M'-type lutetium tantalate by r²SCAN => theoretical E_gap 4.63 eV
Ho2Ti2O7 (space group Fd-3m) by r²SCAN (remark: 4f moments left out) => magnetic moment 0.00 μ_B/atom
TlHf4Te5 (space group P-6m2) by r²SCAN+rVV10 => formation energy -0.76 eV/atom
MgGaF5 (space group C2/c), (11-2) facet by r²SCAN => E_ads of CO (this calculation's functional) -0.48 eV
Na5WSbSe8 (space group C2) by r²SCAN => V/N 28.7 Å^3/atom
Ta3Ru (space group P4/mmm) by r²SCAN => magnetic moment 0.00 μ_B/atom
Ac5RuS4 (space group I4/m) by r²SCAN => formation energy -1.84 eV/atom
SmRhO3 (space group P21/m) by r²SCAN+rVV10 => V/N 11.7 Å^3/atom; vs experimental value: SmRhO3 (Pnma): volume 11.81 Å³/atom (294 K, diffraction)
BiZnO3 (space group R3), (0001) surface by r²SCAN => surface energy σ 0.53 J m-2
Li3Zr2Ir4Te12 (space group P-3m1) by r²SCAN+D4 => magnetic moment 0.00 μ_B/atom
TaCoSi (space group Pnma), (210) facet by RPBE => adsorption energy of atomic carbon at the GGA-RPBE level 1.91 eV
PbY8Ta3O21 (space group C2), (130) facet by r²SCAN => surface energy σ 1.16 J m-2